{"formula": "Rb2CdO2", "sg": "I4/mmm", "xc": "PET-OMat-S (machine-learned potential)", "lowest optical phonon at the zone centre (negative if imaginary) [cm⁻¹]": 60.34, "mean lattice thermal conductivity at 300 K [W/(m K)]": 1.310, "lattice thermal conductivity across the c axis at 300 K [W/(m K)]": 1.011, "lattice thermal conductivity along the c axis at 300 K [W/(m K)]": 1.907, "mean lattice thermal conductivity at 300 K with a single isotope of each element [W/(m K)]": 1.314}
{"formula": "Ti3Mo3AgAl", "sg": "R3", "xc": "r2SCAN+D3(BJ)", "volume [Å³ per atom]": 15.6}
{"formula": "Al3BP4", "sg": "R3m", "xc": "vdW-DF-cx", "volume [Å³ per atom]": 18.7}
{"formula": "PbGe2", "sg": "Cm", "xc": "r2SCAN meta-GGA", "lattice constant a [Å]": 7.512, "lattice constant b [Å]": 12.98, "lattice constant c [Å]": 4.288, "density [g/cm³]": 6.816, "mean distance to the nearest neighbour [Å]": 2.562, "mean distance from Pb to its 4 nearest neighbours [Å]": 2.729}
{"formula": "Cs2Ni3Se4", "sg": "Fmmm", "xc": "HSE06 hybrid DFT", "calculated band gap [eV]": 1.95}
{"formula": "MgZrIrGa", "sg": "F-43m", "xc": "r2SCAN meta-GGA", "mean electron mass [electron masses]": 1.46}
{"formula": "CdPb2S3", "sg": "Immm", "case": "ε_biax = +0.8% in the (001) plane", "xc": "DD-RSH-CAM", "calculated smallest direct gap [eV]": 1.734}
{"formula": "B6C", "sg": "R-3m", "xc": "BEEF-vdW", "density of states within about 0.4 eV of the Fermi level [states/eV per atom]": 0.152}
{"formula": "CuNiGe4", "sg": "R-3m", "xc": "HISS", "remark": "doubtful: it relaxed to a cell whose proportions differ from the given one's by over 8%", "volume [Å³ per atom]": 16.1}
{"formula": "AgSeO3", "sg": "P2_1/m", "case": "ε_biax = +1.5% in the (001) plane", "xc": "HSE06 hybrid DFT", "lowest optical phonon at the zone centre (negative if imaginary) [cm⁻¹]": -187.9}
{"formula": "Al8In", "sg": "I4/mmm", "xc": "PET-OMat-S (machine-learned potential)", "remark": "without LO-TO splitting", "top optical phonon [cm⁻¹]": 267}
{"formula": "BaSnF6", "sg": "R-3m", "xc": "PET-MAD-S 1.6 (machine-learned potential)", "energy of formation [eV per atom]": -3.39}
{"formula": "CsNa2RhCl6", "sg": "R-3", "xc": "r2SCAN meta-GGA", "volume [Å³ per atom]": 31.0}
{"formula": "β-AuSe", "case": "uniaxial strain ε = +0.5% along [001]", "xc": "rev-vdW-DF2", "density of states within about 0.2 eV of the Fermi level [states/eV per atom]": 0.087}
{"formula": "NiPdAg4", "sg": "Pmmm", "xc": "GGA-PBEsol", "energy of formation [eV per atom]": 0.09}
{"formula": "TiN", "case": "ε_biax = +2% in the (111) plane", "xc": "MEAM (force field)", "remark": "without LO-TO splitting", "top optical phonon [cm⁻¹]": 525}
{"formula": "Ag2AlGaO4", "sg": "P-3m1", "case": "1 + 1 superlattice", "xc": "DD-PBE0", "calculated band gap [eV]": 2.41}
{"formula": "Mg4BiSbAs2O12", "sg": "Amm2", "xc": "GGA-PBEsol", "energy of formation [eV per atom]": -1.95}
{"formula": "Rb2TeS2", "sg": "Cmc2_1", "xc": "GGA-PBEsol", "mean electron mass [electron masses]": 0.56}
{"formula": "Sc3CoAl3Ga2", "sg": "P-62m", "xc": "optB88-vdW", "energy of formation [eV per atom]": -0.68}
{"formula": "Rh2Ni2MgIn3", "sg": "Fmmm", "xc": "r2SCAN meta-GGA", "calculated band gap [eV]": 0.00}
{"formula": "ordered AlAs0.8Sb0.2", "sg": "I-4m2", "xc": "PET-OMat-S (machine-learned potential)", "shear modulus (Hill average) [GPa]": 36.59, "Young's modulus (Hill average) [GPa]": 92.02, "elastic constant C11 [GPa]": 118.8, "elastic constant C12 [GPa]": 24.62, "elastic constant C13 [GPa]": 46.32, "elastic constant C33 [GPa]": 96.48}
{"formula": "MnB", "sg": "Cmcm", "xc": "r2SCAN meta-GGA", "lattice constant a [Å]": 2.970, "lattice constant b [Å]": 7.624, "lattice constant c [Å]": 2.946, "density [g/cm³]": 6.546, "mean distance to the nearest neighbour [Å]": 1.987, "measured": "a = 3.01, b = 7.639, c = 2.942 Å (single crystal, single-crystal X-ray diffraction, on the paper's own axes); MnB (orthorhombic, Pnma): density = 6.45 g/cm³ (298 K)"}
{"formula": "La2RuAlO6", "sg": "R-3", "xc": "MACE-MPA-0 (machine-learned potential)", "bulk modulus [GPa]": 175}
{"formula": "Rb5H4Cl", "sg": "Immm", "xc": "GGA-PBEsol", "bulk modulus [GPa]": 13}
{"formula": "HfNbN2", "sg": "Pmma", "xc": "GGA-PBEsol", "remark": "without LO-TO splitting", "top optical phonon [cm⁻¹]": 668}
{"formula": "CsRbSr2P2", "sg": "P4mm", "xc": "LAK", "mean electron mass [electron masses]": 0.31}
{"formula": "CdZn5Se2Te4", "sg": "P3m1", "xc": "r2SCAN meta-GGA", "remark": "without LO-TO splitting", "top optical phonon [cm⁻¹]": 228}
{"formula": "hcp Fe", "sg": "P6_3/mmc", "case": "ε_biax = -0.75% in the (11-20) plane", "xc": "DFT-LDA", "density of states within about 0.2 eV of the Fermi level [states/eV per atom]": 1.110, "mean Fermi velocity [10⁵ m/s]": 4.006, "energy relative to the unstrained cell [meV/atom]": 2.539, "mean in-plane stress, positive in tension [GPa]": -5.707}
{"formula": "BeS", "sg": "P4_2/mnm", "xc": "r2SCAN meta-GGA", "volume [Å³ per atom]": 15.1}
{"formula": "Cu2SiS3", "sg": "Cmc2_1", "case": "ε_biax = +2.25% in the (010) plane", "xc": "r2SCAN meta-GGA", "remark": "without LO-TO splitting", "top optical phonon [cm⁻¹]": 537}
{"formula": "Mn2AlPb", "sg": "I4mm", "xc": "HSE12s", "calculated band gap [eV]": 0.00}